crystal	symmetry	case	lab value	theory	remark	result
alpha-molybdenum disilicide	-	neutral vacancy on the Si sublattice, 27-atom cell	-	PBEsol	-	avg. 1NN radial relaxation around the defect (+ outward, − inward) 0.006 Å; displacement d_max of the most displaced host atom 0.099 Å
Al1 In1 N4 Sc2	#166	-	-	PBEsol	-	lattice constant a 3.142 Å; cell length c 30.33 Å; D_calc 5.529 g cm⁻³; mean nearest-neighbour (NN) spacing 2.188 Å; minimum interatomic distance 2.134 Å
ordered Zr0.5Ti0.5Si2	#38	neutral vacancy on the Si sublattice (site 4 of 4), 54-atom cell, from the pure elements	-	PET-OMat-S (machine-learned potential)	-	E_f 1.46 eV
clausthalite (lead selenide)	-	(0 0 1) face, 12.4 Å film	-	PBEsol	-	surface energy γ 0.23 J/m2
YBCO (YBa2Cu3O7)	-	-	-	LDA	doubtful	electronic DOS in a window of about ±0.4 eV centered on the Fermi energy 0.389 states/eV per atom
dinickel boride (Ni2B)	#140	(1 0 0) face, 7.5 Å film	-	PBE	-	WF 4.37 eV
L11 CuNi	-	-	-	PBE	doubtful	electronic DOS in a window of about ±0.2 eV centered on the Fermi energy 0.851 states/eV per atom
Cd1 In1 Pt1 Zn1	#99	-	-	PBEsol	-	electronic DOS in a window of about ±0.4 eV centered on the Fermi energy 0.260 states/eV per atom; energy of mixing ΔE_mix (reference states: PtCd2Zn and PtIn2Zn, both in space group P4/mmm) -54.83 meV per atom
Cu1 Ga8 Y2	#65	-	-	r²SCAN	-	electronic DOS in a window of about ±0.4 eV centered on the Fermi energy 0.323 states/eV per atom
Cd1 Mg2 O5 Zn2	#8	-	-	LDA	-	atomic volume 12.4 A^3/atom
NiAs-type zirconium monotelluride(11-20) slab	#194	5.6 Å film	-	SevenNet-l3i5 (machine-learned potential)	-	surface energy γ 0.85 J/m2
Fe6 Mn1(0 0 1) slab	#12	14.4 Å film	-	PBEsol	doubtful	electronic DOS in a window of about ±0.2 eV centered on the Fermi energy 1.869 states/eV per atom
C	-	B substituting for C in a sheet, under +3.2% of biaxial strain in its plane, 1 in 32	-	PBE	-	WF 5.28 eV
ZrPtSe2Te2	-	Bi substituting for Te (next to 2 Pt and 1 Zr) in a sheet, 12.5% Bi	-	PBE	-	thickness between the outermost atoms 3.537 Å; ⟨d_NN⟩ (dopant site, 3-fold coordination) 2.886 Å; change in the in-plane area per atom 0.656 %
Nb1 Zn2 Zr1(0 1 0) slab	#38	7.9 Å film	-	r²SCAN	doubtful: it includes the strain energy of another functional's geometry	surface energy γ 1.75 J/m2
Pt4BiSb7	R3	-	-	SCAN	doubtful: it includes the strain energy of another functional's geometry	ΔE_f -0.59 eV per atom
lithium hydroxide (LiOH)	#129	isolated sheet, 4 layers	-	HSE06+D4	-	E_vac − E_CBM 0.72 eV
HfTiSi4	Amm2	(010) surface, 3.6 Å film	-	PBE	-	electronic DOS in a window of about ±0.2 eV centered on the Fermi energy 0.931 states/eV per atom
trigonal Se	P3221	neutral Se interstitial, 27-atom cell, from the pure elements	-	PBEsol	-	E_f 2.20 eV
γ-indium monoselenide	#160	isolated sheet, 2 layers	InSe (layered, R3m): electron affinity = 4.45 eV (few layers)	LDA	-	E_vac − E_CBM 4.75 eV
TaNbP2	Imm2	(100) surface, 6.6 Å film	-	r²SCAN	-	WF 4.76 eV
Mo	Im-3m	(110) surface, 15.4 Å film	-	optB88-vdW	-	electronic DOS in a window of about ±0.2 eV centered on the Fermi energy 0.798 states/eV per atom
Mg4 N4 Ti1	#215	C at the N position, 25% C	-	PBE	-	total spin magnetic moment of the cell 1 Bohr magnetons; maximum site-projected spin moment 0.336 Bohr magnetons
anhydrite (calcium sulfate)	-	(1 0 0) face, 7.0 Å film	-	PBEsol	-	ionization energy 7.51 eV
tungsten disulfide (WS2)	-	vanadium at the W position in a sheet, 14.3% V	-	HSE06	-	maximum site-projected spin moment 0.733 Bohr magnetons
Mg5 Se6 Te2 Zn3	#1	-	-	TASK	doubtful	hole eff. mass (directional harmonic avg.) 0.549 m0
zinc sulfide (ZnS)	#136	(0 0 1) face, 11.4 Å film	ZnS (sphalerite, F-43m): band gap = 3.8 eV (p-type)	HSE06@PBE	-	calculated min. direct gap 3.580 eV
orthorhombic nickel germanide(1 0 0) slab	#62	13.3 Å film	-	revPBE	-	calculated band gap E_g 0.00 eV
Al1 Co1 W1(0001) slab	#151	4.3 Å film	-	PBE	doubtful: it includes the strain energy of another functional's geometry	surface energy γ 1.68 J/m2
As1 Ga2 In1 P2(0 1 0) slab	#8	8.0 Å film	-	PBEsol	-	surface energy γ 0.71 J/m2
Ag3 Sn1	#166	-	-	r²SCAN	-	electronic DOS in a window of about ±0.4 eV centered on the Fermi energy 0.305 states/eV per atom; highest phonon frequency at q = 0 for the cell used in the calculation 141.2 cm⁻¹
Sc4InAl2GaN8	P2/m	Si substituting for Al, 1 in 4	-	PW91	doubtful: it includes the strain energy of another functional's geometry	energy of substitution 1.86 eV